First-principles data

Nb2TiMo (C2/m) by PET-MAD-S 1.6 (machine-learned potential) => E_f 0.0 eV atom⁻¹
CrSi2 (Fddd), under biaxial strain of +1% in the (001) plane by GAM => frequency of the lowest Γ-point optical mode (negative values denote imaginary frequencies) 206.5 cm⁻¹
Mg3GeSe4 (I-42m) by r2SCAN+D3(BJ) => computed minimum direct band gap 2.157 eV
rutile SnO2 (P4_2/mnm), sheared by +4.5% between the [001] and [110] axes by PBEsol => strain energy Es 6.919 meV atom⁻¹, stress in shear 4.041 GPa
Ga5P3Sb2 (R3m), +1.6% uniaxial strain along [11-20], other dimensions held by HSE06 => computed Eg 0.3 eV
K3Li3P2 (R-3m) by PBEsol => frequency of the lowest Γ-point optical mode (negative values denote imaginary frequencies) 66.18 cm⁻¹, average high-frequency dielectric constant 5.821, static refractive index n(0) averaged over directions 2.413
SrMgTiPt2 (I-4m2) by r²SCAN => volume 21 Å³ per atom
NaYO2 (P63/mmc), +2% uniaxial strain along [11-20] by LDA => ε(0) 14
BiScO3 (R3c) by PBEsol (remark: doubtful) => lattice thermal conductivity κL along c at 300 K 3.801 W/m-K
ScNaS2 (R-3m), cell parameters taken from ScCuS2 by PBEsol (remark: without LO-TO splitting) => highest-frequency Γ mode without LO–TO splitting 560 cm⁻¹
Li2ZnGeS4 (I-42m) by r2SCANh => volume 20 Å³ per atom [experiment: Li2ZnGeS4 (Pc): volume 19.84 Å³/atom (296 K, diffraction)]
Ag3Zn (I4/mmm) by HSE06 => volume 17 Å³ per atom
MgO2 (Pa-3) by HSE06 => computed Eg 6.3 eV [experiment: MgO2 (Pa-3): optical gap 4.41 eV (nanostructure, UV-Vis absorption)]
ordered Zr1.5Ti1.5Te2 (Amm2), [100] axis strained uniaxially by +1% by r2SCAN+D3(BJ) => a-axis length 5.157 angstrom, b-axis length 5.097 angstrom, length of lattice vector c 18.09 angstrom, mass density 6.478 g/cm³, ⟨dNN⟩ 2.859 angstrom, distance from titanium to the closest atom in its first coordination shell 2.826 angstrom
CuAgMnSiTe4 (I-4) by r²SCAN => E_f -0.2 eV atom⁻¹
RbAgO2 (Cmcm) by MACE-MPA-0 (machine-learned potential) => volume 22 Å³ per atom